Computed values

Q: What does DFT (LDA) give for ZrRuFeSn (space group F-43m)?
A: The ΔE<sub>f</sub> is -0.5 eV atom⁻¹.

Q: What does PET-OMat-S (machine-learned potential) give for RbBrF<sub>6</sub> (space group R-3m) ((10-10) biaxial strain, ε = -1.5%)?
A: The lowest ω<sub>opt</sub>(Γ) (< 0 if imaginary) is -36.09 1/cm.

Task: estimate the DFT (PBEsol) result for SrAg (space group R-3m).
Answer: ΔE<sub>f</sub> -0.2 eV atom⁻¹

Task: estimate the DFT (PBEsol) result for Na<sub>2</sub>LiSb (space group F-43m).
Answer: electron effective mass m* 0.27 m₀

Q: What does DFT (r2SCAN) give for LaRuNAs (space group P4/nmm)?
A: The ΔE<sub>f</sub> is -1.0 eV atom⁻¹.

Q: What does DFT (r2SCAN) give for Si4C3Ge (space group Pmm2) (at 12 GPa)?
A: The longest Ge–neighbour distance in the first coordination sphere is 2.309 Å and the volumetric change is -6.078 %.

Q: What does DFT (PBEsol) give for Rb<sub>2</sub>HgO<sub>2</sub> (space group I4/mmm)?
A: The cell volume per atom is 24 Å³/atom.
As measured, it has a volume of 24.20 Å³/atom (diffraction).

Q: What does rVV10 give for Sn2SSe2Te (space group P3m1)?
A: The lowest ω<sub>opt</sub>(Γ) (< 0 if imaginary) is 24.97 1/cm.